DFT results

| Compound | Symmetry | Functional | Volume [Å³/atom] | experiment |
|---|---|---|---|---|
| monoclinic ordered Al0.25Ga0.75P0.25Sb0.75 | Pm | DFT (PBEsol) | 26.5 | - |
| α-PbO | P4/nmm | rev-vdW-DF2 | 20.5 | volume 19.67 Å³/atom (182 K, diffraction) |
| orthorhombic La3NbO7 | Cmcm | SevenNet-0 (machine-learned potential) | 15.3 | volume 15.01 Å³/atom (diffraction) |
| Si3Ge5 | P-43m | SevenNet-l3i5 (machine-learned potential) | 22.3 | - |
| orthorhombic HfSnSi2O8 | Imm2 | MACE-MPA-0+D3(BJ) (machine-learned potential) | 10.1 | - |
| orthorhombic SnSi2CGe2 | Imm2 | DFT (PBEsol) | 19.0 | - |
| double perovskite Sr2LiReO6 | Fm-3m | SevenNet-l3i5 (machine-learned potential) | 12.6 | - |
| LuNaSSe | I41md | DFT (r2SCAN) | 22.5 | - |
| hexagonal BN | P-6m2 | rev-vdW-DF2 | 8.9 | BN (F-43m): volume 5.91 Å³/atom (diffraction) |
| tetragonal SeS | P4/mmm | DFT (PBEsol) | 19.1 | - |
| marcasite FeTe2 | - | PET-OMat-S (machine-learned potential) | 21.3 | volume 21.44 Å³/atom (diffraction) |
| tetragonal LaRh2InSb | I4mm | DFT (PBEsol) | 21.5 | - |
| monoclinic HfTi2VO8 | Cm | SevenNet-0 (machine-learned potential) | 12.9 | - |
| monoclinic Al12P9SbAs2 | Cm | SevenNet-0 (machine-learned potential) | 21.8 | - |
| hexagonal ThAu2 | P6/mmm | DFT (r2SCAN) | 22.7 | volume 22.06 Å³/atom (diffraction) |
| monoclinic MoTe2 | - | PBE+D3(BJ) | 24.2 | MoTe2 (P63/mmc): volume 24.96 Å³/atom (diffraction) |
| body-centered cubic Ra | - | DFT (PBEsol) | 64.9 | volume 68.22 Å³/atom (diffraction) |
| zinc-blende MgSe | F-43m | PET-OMAD-S (machine-learned potential) | 26.2 | - |
| InGaBi2 | P-4m2 | PET-OMat-S (machine-learned potential) | 29.1 | - |
| monoclinic ordered In0.2Ga0.2Al0.6Sb | Cm | rev-vdW-DF2 | 31.3 | - |
| orthorhombic Ti2IrCo2Al | Amm2 | DFT (PBEsol) | 13.1 | - |
| monoclinic ordered Ga0.5Al0.5As0.25Sb0.75 | Pm | DFT (r2SCAN) | 27.4 | - |
| hexagonal K2NaSb | P63mc | PET-OMAD-S (machine-learned potential) | 37.9 | - |
| cubic MgO | Pm-3n | DFT (PBE) | 14.9 | MgO (Fm-3m): volume 9.34 Å³/atom (diffraction) |
| tetragonal TiVZn6 | P4/mmm | DFT (r2SCAN) | 14.0 | - |
| GaScP2 | P-4m2 | DFT (PBEsol) | 22.7 | - |
| tetragonal ZrTi3VN5 | I4mm | DFT (PBE) | 10.0 | - |
| hexagonal Ti12In2GaSn | P-6m2 | PET-MAD-S 1.6 (machine-learned potential) | 17.5 | - |
| triclinic ordered Mg0.75Zn0.25SiN2 | P1 | PET-MAD-S 1.6 (machine-learned potential) | 10.5 | - |
| triclinic ordered MgSn0.25Si0.25Ge0.5O3 | P1 | DFT (PBEsol) | 11.0 | - |
| orthorhombic Hf2Zr3Si2N3 | Immm | PET-MAD-S 1.6 (machine-learned potential) | 14.9 | - |
| cubic Mn | Fm-3m | DFT (PBEsol) | 10.4 | Mn (I-43m): volume 12.20 Å³/atom (diffraction) |